PBE0 run on cubic KMnF3 finished: C33 = 119 GPa, C44 = 25.5 GPa, C66 = 25.5 GPa [expt.: C44 27.27 GPa (perovskite, 293 K, sound velocity)]
PBE+U run on trirutile CoSb2O6 finished: enthalpy of formation = -1.64 eV per atom
r²SCAN0 run on InSb finished: volume per atom = 34.4 Å^3/atom [expt.: volume 33.98 Å³/atom (diffraction)]
r²SCAN0 run on Zr2InC MAX phase finished: rigidity modulus μ of the isotropic aggregate = 94.9 GPa, isotropic Young's modulus = 231 GPa, isotropic transverse contraction ratio = 0.215, C11 = 281 GPa, C12 = 73.5 GPa, C13 = 64.0 GPa
PBE run on cubic spinel ZnGa2O4 finished: ε_inf = 4.29 [expt.: electronic permittivity 3.78 (single crystal, infrared ellipsometry)]
HSE06+D3 run on (NH4)6Sb4(SO4)3F12 (P3) finished: calculated smallest valence-to-conduction band separation at the same k-point = 5.61 eV
PBE run on CsBiGeS4 (P21/c) finished: volume per atom = 30.8 Å^3/atom [expt.: volume 28.72 Å³/atom (153 K, diffraction)]
optB88-vdW run on RuSe2 (Pa-3) finished: calculated energy gap = 0.24 eV [expt.: band gap 0.9 eV]
r²SCAN+D3 run on rutile ZnF2 finished: C33 = 208 GPa, C44 = 38.4 GPa, C66 = 88.3 GPa [expt.: C33 192.2 GPa, C44 39.5 GPa, C66 80.7 GPa]
revPBE+D3 run on Dy2O3 (Ia-3) finished: enthalpy of formation = -3.57 eV per atom [expt.: formation enthalpy -1865.2 kJ/mol (cubic, 298 K)]
HSE06 run on Eu2W3O12 (C2/c) finished: spin moment of europium = 5.90 Bohr magnetons
BEEF-vdW run on K2EuSiSe5 (P21/c) finished: a-axis lattice constant = 11.910 Å, length of lattice vector b = 10.059 Å, unit-cell edge length c = 9.086 Å, interaxial angle β = 91.66 °